Computed values

[r2SCAN] gamma-brass Au5Cd8: formation energy from the elements = -0.16 eV atom⁻¹
[PBEsol] pyrophanite (MnTiO3), vanadium substitutional on titanium, 1 out of 8: energy of substitution = 2.33 eV
[PBEsol] willemite-II Si3N4 (I-43d, No. 220), neutral native nitrogen interstitial, supercell size: 56 atoms, chemical potential limit: N-rich: formation energy = 4.50 eV
[LAK] cubic Rb2PtI6: calculated band-gap energy = 0.66 eV; vs experiment: band gap = 1.33 eV (powder)
[PBEsol] CoCu (R-3m), (11-20) surface, 4.9 Å film: density of states within about 0.2 eV of the Fermi energy = 1.020 states/eV per atom, electron spin polarization in an energy window around EF = -62.15 %, maximum site-projected spin moment = 1.809 μB
[PBE+D3(BJ)] In (P63/mmc, No. 194): density of states within about 0.4 eV of the Fermi energy = 0.463 states/eV per atom
[PBE+D3(BJ)] Sb2SeTe2 (R3m, No. 160): lattice parameter a = 4.193 angstrom, c lattice constant = 29.10 angstrom, density ρ = 6.496 g/cm^3, avg. NN distance rNN = 2.953 angstrom, average layer spacing d_avg = 9.699 angstrom
[LDA] Al5As4Sb (R3m): calculated widest gap in the density of states around EF = 0.694 eV, calculated highest occupied to lowest unoccupied eigenvalue gap = 0.694 eV
[PBE] Ge3Si (R-3m, No. 166), neutral vacant germanium site (site 2 of 3), biaxially strained by +1% in the (0001) plane ({111} in cubic notation), cell of 32 atoms: average outward displacement of the defect's nearest neighbors = -0.151 angstrom, displacement d_max of the most displaced host atom = 0.281 angstrom
[PBEsol] Ga3Al2Sb5 (Imm2, No. 44), (1 0 0)-oriented surface, slab thickness = 8.7 Å: avg. NN distance rNN = 2.647 angstrom, separation of the film's two opposite outermost atomic planes = 7.166 angstrom, minimum interatomic distance = 2.628 angstrom
[PBEsol] Sn4GeSeTe4 (Cm), neutral Se-on-Sn antisite (site 4 of 4), 30-atom cell, from the pure elements: formation energy = 1.34 eV
[HSE06@PBE] CaMg2Bi2 (P-3m1), (0001) surface, 7.6 Å film: calculated band-gap energy = 1.31 eV
[PBE] clinocervantite (SbO2), (1 0 0)-oriented surface, slab thickness = 8.7 Å: E_vac − EF = 6.84 eV
[r2SCAN] Au (Fm-3m), neutral Au vacancy, 27-atom cell (remark: doubtful: the k-mesh, or the interpolation on it, may be too coarse): density of states within about 0.4 eV of the Fermi energy = 0.228 states/eV per atom
[PBE+D4] rhombohedral perovskite BiAlO3, (11-20)-oriented surface, slab thickness = 10.7 Å: calculated direct band gap = 2.259 eV
[PBE] Hf3ZrC4 (Pm-3m, No. 221): density of states within about 0.4 eV of the Fermi energy = 0.149 states/eV per atom
[PBE] rock-salt LaP (Fm-3m), (001) surface, 9.1 Å film: avg. NN distance rNN = 2.958 angstrom, separation of the film's two opposite outermost atomic planes = 5.959 angstrom, minimum interatomic distance = 2.937 angstrom
[PBE] Co2GeSi (P21, No. 4), (1 0 0)-oriented surface, slab thickness = 9.1 Å: E_vac − EF = 4.50 eV
[LDA] Si9C8N (R3m, No. 160), long dopant–dopant distance: pair interaction energy (negative = attractive) = -0.008 eV
[optB86b-vdW] Mg2SnS3 (P-3m1, No. 164), (10-10)-oriented surface, slab thickness = 9.8 Å (remark: doubtful: it includes the strain energy of another functional's geometry): surface energy = 0.91 J m⁻²
[optB88-vdW] AuCu3OS (R3m, No. 160), (11-20)-oriented surface, slab thickness = 13.1 Å: EA = 4.48 eV
[PBEsol] Nb2CN (Pmm2, No. 25), neutral antisite carbon on the nitrogen sublattice, 32 atoms per supercell: density of states within about 0.4 eV of the Fermi energy = 0.541 states/eV per atom
[r2SCAN+D3(BJ)] HfSSe (P21/m): average electron effective mass = 0.75 m0
[PBEsol] SnGe4STe4 (Cm, No. 8), neutral antisite germanium on the tellurium sublattice (site 1 of 4), 30-atom supercell, referenced to the pure elements (remark: doubtful: it includes the strain energy of another functional's geometry): formation energy = 1.79 eV
[PBE] HfWO4 (I-4m2, No. 119), (1 0 0)-oriented surface, slab thickness = 6.0 Å: surface energy = 1.04 J m⁻²
[PBEsol] Ba2LaNbO6 (C2/m, No. 12), (0 1 0)-oriented surface, slab thickness = 12.3 Å: valence band maximum below the vacuum level = 4.78 eV
[PBE] Ni6MnO8 (R-3m, No. 166), neutral vacant nickel site (site 2 of 2), 30 atoms per supercell (remark: doubtful): net μ_spin per cell = 6 μB
[PBEsol] YLuO3 (P3m1), (11-20) surface, 5.4 Å film: valence band maximum below the vacuum level = 3.94 eV
[r2SCAN] HfTiN2 (P4/mmm), (110) surface, 8.8 Å film: E_vac − EF = 2.14 eV
[rSCAN] ScAlN2 (P3m1, No. 156), carbon substitutional on nitrogen (site 2 of 6), 1 out of 18: net μ_spin per cell = 1 μB, maximum site-projected spin moment = 0.373 μB
[rVV10] SnPbGe2F8 (P1, No. 1): mean atomic volume = 16.1 A^3/atom
[r2SCAN] Ti2ZrCN2 (I4mm, No. 107), neutral antisite nitrogen on the carbon sublattice, 30 atoms per supercell: density of states within about 0.4 eV of the Fermi energy = 0.325 states/eV per atom